Computed values

At the DFT-PBEsol level, a neutral Ga-on-In antisite in CuPt-ordered InGaAs2 (space group R3m) (28-atom cell, from the pure elements) shows an energy of formation of -0.28 eV.

At the DFT-PBEsol level, tetragonal LuOs2Si2 (space group I4/mmm) shows a ΔHf of -0.67 eV/atom.

At the vdW-DF-cx level, a 2D sheet of monoclinic TaSnTe4 (space group P2/m) (1 layer) shows a work function Φ of 5.06 eV.

According to DFT (LDA), the (100) face of orthorhombic ordered W0.5Mo0.5 (space group Cmmm) (9.4 Å film) has a density of states N(E) averaged over approximately EF ± 0.2 eV of 0.979 states/eV per atom.

At the DFT-PBEsol level, a Pt-on-Ni substitution (Pt_Ni) (site 1 of 3) in monoclinic CoNi3Si4 (space group Pm) (1 in 12) shows a cell parameter a of 5.142 Å, a b lattice parameter of 3.280 Å, a unit-cell parameter c of 5.652 Å, an average distance from the dopant site to its 10 nearest neighbors of 2.540 Å and a change in average atomic volume of 1.764 %.

According to DFT-PBE, the (010) face of orthorhombic WNbO4 (space group Cmmm) (7.0 Å film) (remark: doubtful: it includes the strain energy of another functional's geometry) has a γ_surf of 0.94 J/m2.

According to PBE+D3(BJ), the (010) face of orthorhombic Hg3Se2Te (space group Imm2) (6.8 Å film) has a valence band maximum below the vacuum level of 5.08 eV.

At the PBE+D3(BJ) level, a 2D sheet of 3R-molybdenum(IV) selenide (1 layer) shows a harmonic mean of the directional hole effective masses of 0.656 m_0.

According to DFT-r2SCAN, the (100) face of monoclinic ZrTi2N3 (space group C2/m) (13.0 Å film) has a γ_surf of 1.24 J/m2.

At the AM05 level, a 2D sheet of In3AlGa2Se3Te3 (remark: doubtful) shows a CBM depth below vacuum of 4.28 eV.

At the DFT (LDA) level, B substituting for Ge in diamond-cubic Ge (space group Fd-3m) (1 in 32) shows a density of states N(E) averaged over approximately EF ± 0.4 eV of 0.136 states/eV per atom.

At the r2SCAN+D3(BJ)-ATM level, an O-on-P substitution (O_P) (site 3 of 3) in monoclinic ordered Ta0.25Nb0.75As0.25P0.75 (space group Cm) (1 in 9) (remark: doubtful: it includes the strain energy of another functional's geometry) shows an energy of substitution of -0.24 eV.

At the DFT-PBEsol level, a neutral Ge vacancy (site 6 of 8) in SiGe2 (space group P3m1) (36-atom cell, Ge-rich) (remark: doubtful) shows an energy of formation of 2.09 eV.

According to AM05, cubic VMo3Co4Si4 (space group P-43m) has a net spin moment of 0.11 Bohr magnetons per atom.

According to MACE-MPA-0 (machine-learned potential), a neutral Ti vacancy in Ni2TiAl (space group Fm-3m) (32-atom cell, from the pure elements) has an energy of formation of 2.51 eV.

According to DFT-r2SCAN, a neutral Sc vacancy in YScInN3 (space group Imm2) (30-atom cell, from the pure elements) has an energy of formation of 9.33 eV.

At the DFT (LDA) level, trigonal Ca9SnGe2O3 (space group P-3m1) (remark: doubtful: it includes the strain energy of another functional's geometry) shows a mixing energy relative to Ca3SnO and Ca3GeO in the Pm-3m structure of 2.706 meV per atom.

According to DFT-PBE, a neutral vacant Na site (Va_Na) in rhombohedral NaNCO (space group R3m) (52-atom cell) has a computed widest DOS gap near the Fermi level EF of 4.520 eV and a computed E_LUMO − E_HOMO of 0.000 eV.

At the DFT-PBE level, the (10-10) face of hexagonal CaLiAs (space group P-62m) (6.2 Å film) shows a CBM depth below vacuum of 2.56 eV.

According to DFT-PBEsol, a neutral vacant In site (Va_In) (site 4 of 4) in triclinic In4AsPO10 (space group P1) (32-atom cell, from the pure elements) (remark: doubtful: it includes the strain energy of another functional's geometry) has an energy of formation of 5.03 eV.

At the DFT-PBEsol level, the (110) surface of FeGa (space group Pm-3m) (6.1 Å film) shows a work function Φ of 4.68 eV.

According to DFT-PBEsol, the (001) face of orthorhombic Pt2Ge3 (space group Pnma) (9.3 Å film) has a computed E_gap of 0.00 eV.

According to DFT-PBE, fluorite-type cobalt disilicide has a ΔHf of -0.45 eV/atom. In experiments on CoSi2 (Fm-3m), the formation enthalpy is -24.6 kcal/mol (298 K).

At the GLLB-SC level, orthorhombic BaSiN2 (space group Cmce) shows a computed E_gap of 5.50 eV. Experimentally, it has an optical gap of 4.1 eV (roughly, at an unstated temperature).